trigonal B2F2PbS3 (P31m, No. 157) by BEEF-vdW → electron effective mass 1.15 mₑ
orthorhombic RhIrNi2Al4 intermetallic (Pmm2, No. 25) by MACE-MPA-0 (machine-learned potential) → VRH shear modulus G 78.52 GPa, aggregate Young's modulus Y (VRH) 207.7 GPa, Poisson's ratio (Voigt–Reuss–Hill average) 0.322, longitudinal sound velocity v_l (polycrystalline) 5.979 km s⁻¹, speed of sound (shear waves, polycrystal) 3.062 km s⁻¹, Debye temperature derived from elastic moduli 435.4 K
tetragonal WPt3In2 intermetallic (P4/mmm, No. 123) by PET-OMat-S (machine-learned potential) → cell volume per atom 17.3 Å3/atom
orthorhombic IrNi5 intermetallic (Cmmm, No. 65) by DFT (PBEsol) (remark: without LO-TO splitting) → top zone-centre optical mode 281 cm-1
trigonal cesium potassium lead fluoride (CsKPbF6) (P312, No. 149) by r²SCAN+rVV10 → electron effective mass 1.22 mₑ
Cd3In2O6 (R3m) by SevenNet-l3i5 (machine-learned potential) → VRH shear modulus G 25.31 GPa, aggregate Young's modulus Y (VRH) 70.79 GPa, elastic stiffness constant C11 155.6 GPa, elastic stiffness constant C12 112.2 GPa, elastic stiffness constant C13 84.12 GPa, elastic stiffness constant C33 176.2 GPa
α-lead dioxide (Pbcn, No. 60), +3.6% shear strain between [001] and [100] by GAM (remark: without LO-TO splitting) → top zone-centre optical mode 550 cm-1; vs experimental value: unstrained PbO2 (P42/mnm): highest zone-centre phonon = 653 cm⁻¹ (Raman)
rhombohedral Pd6SeTe3 (R3, No. 146) by DFT (PBEsol) → heat of formation -0.36 eV per atom
tetragonal AgNiZn2 intermetallic (P4/mmm, No. 123), on the lattice of RhNiZn2 by PET-OMat-S (machine-learned potential) → lowest optical-branch frequency at the BZ center (negative for an imaginary mode) 52.36 cm-1
monoclinic Ca3Cl3P (Pm, No. 6), on the lattice of Cd3PCl3 by DFT (PBEsol) (remark: without LO-TO splitting) → top zone-centre optical mode 358 cm-1
cubic scandium gold germanide (ScAuGe) (F-43m, No. 216), -1.6% uniaxial strain along [111] by DFT (PBEsol) → ΔE vs. the undeformed cell 2.565 meV atom⁻¹, axial stress under uniaxial loading (tensile positive) -2.538 GPa
cubic yttrium aluminum fluoride (YAlF6) (Fm-3m, No. 225), -3% biaxial strain in the (001) plane by HSE06 hybrid DFT → cell volume per atom 14.9 Å3/atom